Simulation summary

According to PBEsol+SOC, a neutral Hf-on-Al antisite in HfAuAl in F-43m (48-atom cell) has a total magnetic moment per cell of 0.986 μ_B, a maximum local spin moment of 0.372 μ_B and a largest absolute orbital contribution to an atom's magnetic moment of 0.055 μ_B.
According to HISS, the (110) facet of Ti2TaMn in P4/mmm, No. 123 (16.8 Å thick layer) has a WF of 4.4 eV.
At the DFT-r2SCAN level, BaIn2O4 in R-3m, No. 166 shows a volume per atom of 17 Å^3/atom. When BaIn2O4 (P21/c) is measured, the volume is 14.68 Å³/atom (diffraction).
At the DFT-PBEsol level, the (110) facet of NbRu3Co2Al4 in P4mm, No. 99 (6.4 Å thick layer) shows a WF of 4.8 eV.
According to HISS, CsVCl6 in F-43m, No. 216 has a calculated minimum vertical band gap of 2.637 eV.
According to DFT-PBEsol, a germanium-on-arsenic substitution in ordered InP0.75As0.25 in I2_12_12_1, No. 24 (1 out of 4) has an energy of substitution of 1.3 eV.
At the DFT-HSE06 level, a neutral sulfur interstitial in ordered La3AsSe0.5S1.5 in C2/m, No. 12 (calculated in a cell of 36 atoms) shows an electronic DOS in a window of about ±0.4 eV centered on the Fermi energy of 0.311 states/eV per atom.
At the DFT-HSE06 level, an isolated sheet of CoSI in C2/m, No. 12 (2-layer stack) shows an electron affinity (EA) of 4.2 eV.
At the DFT-HSE06 level, Be12W in I4/mmm shows an electronic DOS in a window of about ±0.4 eV centered on the Fermi energy of 0.114 states/eV per atom.
According to DFT-HSE06, ordered Sr0.5Ca0.5O in P4/mmm, No. 123 has a calculated minimum vertical band gap of 4.937 eV.
At the DFT-r2SCAN level, ordered Ge1.5Si1.5N4 in Cc, No. 9 shows a mean Ge–neighbor distance (4 nearest neighbors) of 1.829 Å.
At the r2SCAN+rVV10 level, NiC2N2Se2 in C2/m, No. 12 shows a theoretical density of 3.703 g cm⁻³, an average nearest-neighbour interatomic distance of 1.457 Å, a cell length a of 10.64 Å, a lattice parameter b of 3.761 Å, a unit-cell edge length c of 6.138 Å and an angle β between the conventional lattice vectors a and c of 101.3 degrees.
According to r2SCANh, Sr2ZnO2I2 in C2/m, No. 12 has a calculated maximum gap around the Fermi energy of 4.532 eV and a calculated E_gap (HOMO-LUMO) of 4.532 eV.
According to PET-OMat-S (machine-learned potential), Nb8Ru in I4/mmm, No. 139 has an E_form of -0.1 eV/atom.
According to MACE-MPA-0 (machine-learned potential), YNi2Ga in R-3m has a bulk elastic modulus of 95 GPa.
According to DFT-PBEsol, Mn2Co4Au2N in I4/mmm, No. 139 has an E_form of 0.0 eV/atom.